{"formula": "NiAg", "sg": "R-3m, no. 166", "xc": "DFT-PBE", "remark": "doubtful", "density of states within about 0.2 eV of the Fermi energy [states/eV per atom]": 0.997}
{"formula": "HgZnPt2F12", "sg": "P-1, no. 2", "xc": "PBEsol0", "computed band gap [eV]": 4.48}
{"formula": "1T-TaSe2", "xc": "r2SCAN+rVV10", "remark": "without LO-TO splitting", "ω_max(Γ) [cm-1]": 267}
{"formula": "Al2PSb", "sg": "P-4m2", "case": "+2.4% shear strain between [110] and [001]", "xc": "HSE06@PBE", "computed band gap [eV]": 1.20}
{"formula": "K2CoPdF6", "sg": "P4/mmm, no. 123", "xc": "WC", "volume per atom [Å^3/atom]": 14.3}
{"formula": "dhcp Al", "xc": "rev-vdW-DF2", "density of states within about 0.2 eV of the Fermi energy [states/eV per atom]": 0.408}
{"formula": "NbMo", "sg": "Cmmm, no. 65", "xc": "BLYP", "volume per atom [Å^3/atom]": 17.5}
{"formula": "Hf3V3C4", "sg": "P3m1, no. 156", "xc": "DFT-r2SCAN", "theoretical density [g/cc]": 9.584, "average nearest-neighbour interatomic distance [Å]": 2.123, "lattice parameter a [Å]": 3.140, "length of lattice vector c [Å]": 14.94, "average distance from the V site to its first coordination shell [Å]": 2.099}
{"formula": "CsSnI2Br", "sg": "P4/mmm, no. 123", "case": "+2.4% biaxial strain in the (001) plane", "xc": "MACE-MPA-0+D3(BJ) (machine-learned potential)", "remark": "without LO-TO splitting", "ω_max(Γ) [cm-1]": 52}
{"formula": "Li3Zn", "sg": "I4/mmm, no. 139", "xc": "DFT-PBE", "volume per atom [Å^3/atom]": 16.5}
{"formula": "Ni2MnSn", "sg": "Fm-3m, no. 225", "case": "on the lattice of Ni2MnGa", "xc": "LDA (VWN)", "magnetic moment per atom [μ_B/atom]": 0.91, "experimental value": "unstrained Ni2MnSn (L2_1 Heusler, Fm-3m): saturation moment per atom 1.05 μB"}
{"formula": "Ti2S3Se", "case": "sheet", "xc": "revPBE", "valence band maximum below the vacuum level [eV]": 6.06}
{"formula": "Sc3AlN4", "sg": "C2/m, no. 12", "xc": "DFT (LDA)", "volume per atom [Å^3/atom]": 10.3}
{"formula": "InAlB2N4", "sg": "P3m1, no. 156", "case": "on the lattice of GaAlB2N4", "xc": "r2SCAN+rVV10", "density of states within about 0.2 eV of the Fermi energy [states/eV per atom]": 0.039}
{"formula": "Li2O", "sg": "Fm-3m, no. 225", "xc": "rigid-ion Morse (force field)", "remark": "without LO-TO splitting", "ω_max(Γ) [cm-1]": 561, "experimental value": "highest zone-centre phonon 520 cm⁻¹ (antifluorite, powder, Raman spectroscopy)"}
{"formula": "NaSb", "sg": "P4/mmm, no. 123", "xc": "DFT-PBEsol", "volume per atom [Å^3/atom]": 25.1, "experimental value": "NaSb (P21/c): volume 29.80 Å³/atom (diffraction)"}